1. monoclinic NaCuBF6 (Cm, #8): a learned potential, which relaxed it where DFT didn't volume, as a learned potential alone relaxes it 11.01 Å³ per atom, formation energy, as a learned potential alone relaxes it -2.666 eV per atom, energy above rivals, as a learned potential alone relaxes it 90 meV per atom
2. rhombohedral SrSn2P2 (R-3m, #166): r2SCAN density 4.91 g/cm³, energy above competing phases -21 meV/atom, cohesive energy 3.62 eV/atom, states at Fermi level 0.019 per eV per atom
3. rhombohedral CsSnCl3 (cesium tin chloride) (R3m, #160): HSE06 theoretical least direct gap 1.70 eV [experimental value: CsSnCl3 (Pm-3m): optical gap = 2.83 eV (at room temperature, by diffuse reflectance, on a powder)]
4. orthorhombic Mg2PdN2 (Cmc21, #36): HSEsol formation energy -0.40 eV per atom
5. cubic AcS (Fm-3m, #225): r2SCAN volume 28.4 Å³ per atom
6. orthorhombic Cu2Ni(CN)3 (Cmc21, #36), compare: elements: PBEsol volume in PBEsol 11.02 Å³ per atom, formation energy in PBEsol 0.501 eV per atom, largest moment on an atom in PBEsol 0.71 μB
7. cubic TiCoGe (F-43m, #216): r2SCAN theoretical band gap 0.00 eV
8. K6O2(O2) (C2/m): r2SCAN net magnetic moment 0.00 μB per atom
9. monoclinic Li2CoGeO4 (Pc, #7): r2SCAN formation energy -1.89 eV per atom
10. LaPd2B2C (I4/mmm): r2SCAN volume 13.4 Å³ per atom
11. rhombohedral Rh4Sn3Sb6Se3 (R3, #146): r²SCAN+rVV10 theoretical band gap 0.23 eV
12. rhombohedral CsBiCl6 (R-3m, #166): r²SCAN+rVV10 density 3.72 g/cm³, energy above competing phases 102 meV/atom, cohesive energy 2.61 eV/atom
13. tetragonal Ba2SrSnN (P4/mmm, #123): PBEsol density 5.34 g/cm³, states at Fermi level 1.18 per eV per atom
14. monoclinic Li6Mn2O5 (C2, #5), double counting: following, kelvin: 600: PBEsol+DMFT at 600 K magnetic ions' share of the states at the poorer edge of the gap by DMFT, taken as 0 if there is no gap or a wide band sets it 34 %
15. orthorhombic Bi2CuO2I3 (C2221, #20): HSE06 theoretical least direct gap 0.47 eV
16. cubic Fr2TlAlF6 (Fm-3m, #225): HSE06 theoretical least direct gap 6.90 eV
17. tetragonal Cs4Pd2Sn9 (I4mm, #107): PBE density 4.75 g/cm³, energy above competing phases 28 meV/atom, cohesive energy 2.90 eV/atom
18. tetragonal NbOF3 (niobium oxytrifluoride) (I-4, #82): r²SCAN+rVV10 volume 13.4 Å³ per atom
19. tetragonal CsBaBi (P4/nmm, #129): r²SCAN+rVV10 volume 53.8 Å³ per atom
20. Sr2MnMoO6 (R-3): r²SCAN+U formation energy -2.65 eV per atom
21. monoclinic CaLu2HfO6 (P21, #4): r²SCANh volume 12.8 Å³ per atom
22. monoclinic Cu2Sc3F15 (P2/m, #10): r2SCAN largest atomic moment 1.19 μB, magnetisation 0.00 T, lead of parallel spins over the best other order -170 meV per magnetic atom
23. orthorhombic MgFe(CN)4 (Cmmm, #65): r2SCAN volume 13.5 Å³ per atom
24. HgVS2 (P2/c): r2SCAN density 6.19 g/cm³, energy above competing phases 56 meV/atom, cohesive energy 3.55 eV/atom, states at Fermi level 0.30 per eV per atom